We ran hybrid DFT (HSE06) on ScZr2N2 (Immm) (remark: doubtful: it includes the strain energy of another functional's geometry) and found that its energy of formation is -1.54 eV per atom.
When RbHgGaF6 (P312) is calculated with DFT-PBEsol, the elastic constant C33 is 26.88 GPa, the elastic constant C44 is 11.16 GPa, the Poisson's ratio (Hill average) is 0.346, the longitudinal speed of sound in a polycrystal is 3.038 km/s, the transverse speed of sound in a polycrystal is 1.475 km/s and the elastic Debye temperature is 187.5 K.
When SrGa2O4 (P21/m) is calculated with DFT-PBEsol, the energy of formation is -2.26 eV per atom.
Experimentally, Mg0.5Zn0.5O (alloy, P63mc) has a band gap of 4.5 eV (film). When ordered Mg0.5Zn0.5O (P4/mmm) (at a pressure of 10 GPa) is calculated with DFT (LDA), the calculated smallest direct gap is 3.329 eV.